Pd3Sn (Pmmn) by PBEsol => mass density 11.60 g/cc, mean nearest-neighbour distance 2.773 Å, lattice constant a 4.591 Å, b lattice parameter 5.711 Å, c-axis lattice parameter 4.782 Å, Pd-site bond length averaged over the 12 nearest neighbours 2.811 Å
ScIn2AlN4 (Cmmm) by RS-DDH => theoretical bandgap 2.0 eV
rock-salt InN, shear strain of +2.25% between the [110] and [001] directions by HSE06 => theoretical minimum direct energy gap 1.824 eV, elastic strain energy 2.749 meV atom⁻¹, shear stress 3.134 GPa; vs experimental value: unstrained InN (P63mc): band gap = 0.7 eV (photoluminescence)
AlBiSe2 (C2/c) by r²SCAN => enthalpy of formation -0.7 eV atom⁻¹
LuBi₂O₄Cl (#123) by PBEsol => lowest zone-center optical phonon frequency (negative if imaginary) 57.08 cm⁻¹
LaZr₂Ir₂ (#139) by HSE06 => V/N 23 Å^3/atom
Al3PSb2 (P3m1), -1.6% uniaxial strain along [0001] by PBEsol => V/N 26 Å^3/atom
N₃Cl (#36) by rVV10 => enthalpy of formation 0.7 eV atom⁻¹